[vdW-DF3-opt2] K2AuBr4 (space group P4/mmm), neutral Au vacancy, 28-atom cell, from the pure elements (remark: doubtful: it includes the strain energy of another functional's geometry): formation energy = 0.43 eV
[HISS] orthorhombic Cu3Pd13 (space group Amm2), Pt substituting for Pd (Pt_Pd) (site 3 of 7), 1-in-26 replacement: density of states within about 0.4 eV of the Fermi level = 0.729 states/eV per atom
[SevenNet-l3i5+D3(BJ) (machine-learned potential)] monoclinic Hf2O7PbZr (space group P2_1/m): formation energy = -3.07 eV per atom
[r2SCAN0] monoclinic ordered Hg0.5Zn0.5S (space group Pm), neutral Zn-on-Hg antisite (Zn_Hg) (site 3 of 3), supercell size: 24 atoms: calculated widest gap near the Fermi level = 2.511 eV, calculated gap between filled and empty levels = 2.511 eV
[r2SCAN-L] tetragonal GaSeZr (space group P4/nmm), neutral Ga self-interstitial (Ga_i), supercell size: 24 atoms: density of states within about 0.4 eV of the Fermi level = 0.262 states/eV per atom
[LDA+U] CaCu2O4 (space group I41/a), Zn substituting for Cu, 1 in 8 (remark: doubtful: a missing or small moment may come from starting with too little spin, or none): net spin moment of the cell = 0.000 μB, largest spin moment on one atom = 0.000 μB
[r²SCAN] cubic HoIn3 (space group Pm-3m): density of states within about 0.4 eV of the Fermi level = 1.216 states/eV per atom, spin polarisation near the Fermi level = -70.80 %, largest spin moment on one atom = 3.907 μB; vs experiment: ordered moment = 9 μB (for Ho, ground-state magnetic structure)
[r²SCAN] tetragonal AlCoIrPt(110) slab (space group P4mm), 3.9 Å thick film (remark: doubtful): spin polarisation near the Fermi level = -33.92 %